LiOsWO6 in P42nm; r2SCAN+rVV10; volume 11 Å³ per atom
KLa2GaS5 in I4/mcm; r2SCAN+rVV10; volume 24 Å³ per atom
Sr2PtHfO6 in I4/m; DFT-r2SCAN; volume 13 Å³ per atom
SbB2O4F in P1; r2SCANh; volume 10 Å³ per atom
Ti2TcHg in P4/mmm; DFT-r2SCAN; volume 17 Å³ per atom
Mn4O3Se in P-4m2; r2SCAN+rVV10; volume 15 Å³ per atom
Sr2PoBr2 in P-3m1; r2SCAN+rVV10; volume 36 Å³ per atom
Rb6SnI10 in P-31c; r2SCAN+rVV10; volume 41 Å³ per atom
KNiAs in P4/nmm; r2SCAN+rVV10; volume 21 Å³ per atom
KAgTe2 in I4/mmm; r2SCAN+rVV10; volume 31 Å³ per atom
CuGaCl4 in P-42c; DFT-HSE06; volume 27 Å³ per atom [lab value: volume = 24.90 Å³/atom (288 K, diffraction)]
GdWO3N in Cc; r2SCAN+rVV10; volume 13 Å³ per atom